At the GGA-PBEsol level, SrRh2SiAs(1 0 0) (space group #107) (6.2 Å film) shows a DOS near E_F (about ±0.2 eV) of 0.504 states/eV per atom. According to HSE06 hybrid DFT, PdNiCu2(10-10) (space group #166) (4.5 Å film) has a DOS near E_F (about ±0.2 eV) of 0.233 states/eV per atom, a near-E_F spin polarization of -7.77 % and a maximum site-projected spin moment of 1.041 Bohr magnetons. At the v2-sregTM level, Pd5Au2Sb(1 0 0) (space group #139) (10.2 Å film) shows a DOS near E_F (about ±0.2 eV) of 0.543 states/eV per atom. At the r2SCAN meta-GGA level, TiWB2(0 1 0) (space group #26) (4.5 Å film) shows a DOS near E_F (about ±0.2 eV) of 0.451 states/eV per atom. At the HSE12s level, RuRhNi2(1 0 0) (space group #119) (3.6 Å film) shows a DOS near E_F (about ±0.2 eV) of 0.746 states/eV per atom. According to GGA-PBEsol, a (100) film of Co2PtNi3Al6 (about 12 Å thick ({102} on the underlying tetragonal axes), with Ir for the outermost Co) has a DOS near E_F (about ±0.2 eV) of 0.442 states/eV per atom, a near-E_F spin polarization of 5.57 % and a maximum site-projected spin moment of 0.424 Bohr magnetons. According to WC, a (100)-oriented film of Pd8SbTe2 (about 7 Å thick (on the ordered crystal's own axes)) has a DOS near E_F (about ±0.2 eV) of 0.397 states/eV per atom. At the r2SCAN meta-GGA level, the (111) surface of δ-TiH2 (space group Fm-3m) (15.2 Å film) (remark: doubtful: the average over energy may be far from the value at the Fermi level itself, and can even change the other way) shows a DOS near E_F (about ±0.2 eV) of 0.607 states/eV per atom. According to r2SCAN meta-GGA, Zr3GeO(1 1 0) (space group #63) (10.1 Å film) has a DOS near E_F (about ±0.2 eV) of 0.673 states/eV per atom. According to vdW-DF3-opt2, an ultrathin sheet of SnGeSe3 (space group #162) (2 layers) has a DOS near E_F (about ±0.2 eV) of 0.458 states/eV per atom. At the DFT-LDA level, NbRhAu(1 1 0) (space group #107) (4.7 Å film) shows a DOS near E_F (about ±0.2 eV) of 0.839 states/eV per atom. At the HSE06 hybrid DFT level, MgHf4In5(1 0 1) (space group #123) (12.2 Å film) shows a DOS near E_F (about ±0.2 eV) of 0.547 states/eV per atom. According to GGA-PBEsol, TaNb3C2N2 (space group #187) has a DOS near E_F (about ±0.2 eV) of 0.405 states/eV per atom, a shear modulus (VRH average) of 170.9 GPa, a Young's modulus (Voigt–Reuss–Hill average) of 437.2 GPa, an elastic constant C11 of 591.6 GPa, an elastic constant C12 of 203.7 GPa and an elastic constant C13 of 183.3 GPa. According to DFT-LDA, L12-ordered Fe3Pt has a DOS near E_F (about ±0.2 eV) of 1.236 states/eV per atom, a mean Fermi velocity ⟨v_F⟩ of 2.804 10⁵ m/s, a near-E_F spin polarization of -47.82 % and a maximum site-projected spin moment of 2.569 Bohr magnetons. As measured, Fe3Pt (Pm-3m) has an ordered moment of 2.7 μB (for Fe). At the optB88-vdW level, Rh2Pd3(0001) (space group #166) (11.1 Å film) shows a DOS near E_F (about ±0.2 eV) of 2.378 states/eV per atom. At the MS-B86bl level, the (110) surface of Nb5W3 (space group P4/mmm) (11.4 Å film) shows a DOS near E_F (about ±0.2 eV) of 0.948 states/eV per atom.